First-principles data

1. ordered In0.75Ga0.25As [Amm2, #38], pressure: 6 GPa: PW91 calculated VBM–CBM gap 0.00 eV [experiment: In0.75Ga0.25As (alloy, F-43m) at ambient pressure: band gap = 0.57 eV (12 K, band-to-band photoluminescence peak)]
2. ordered W0.5Mo0.5N [P3m1, #156]: r2SCAN meta-GGA (remark: doubtful: it includes the strain energy of another functional's geometry) enthalpy of formation -0.40 eV per atom
3. CdTe [P63/mmc, #194]: PET-OMat-S (machine-learned potential) enthalpy of formation -0.25 eV per atom [experiment: CdTe (F-43m): formation enthalpy = -92 kJ/mol, or -0.477 eV/atom (298 K)]
4. GeSb2Te4, sheet: HSE06 hybrid DFT (remark: doubtful: the step to a band edge, which was taken from another method's bands, may not hold here) valence band maximum below the vacuum level 4.83 eV
5. rock-salt CdO: PET-MAD-S 1.6 (machine-learned potential) K0 148 GPa [experiment: bulk modulus = 147 GPa (powder, high-pressure X-ray diffraction)]
6. Ag3TlSe2 [C2/m, #12], (001)-plane biaxial strain: -2.4%, cell clamped out of plane: LAK calculated lowest direct band-gap energy E_dir 0.968 eV
7. BiTiSc2O6 [R3, #146], +1.6% biaxial strain parallel to (11-20): MACE-MPA-0 (machine-learned potential) E_strain 3.657 meV/atom, half-trace of the in-plane stress tensor (compression negative) 2.846 GPa
8. Cd6S3Se2Te [Cm, #8], -1% strain applied along the [001] axis: PET-OMat-S (machine-learned potential) mean atomic volume 28.9 A^3/atom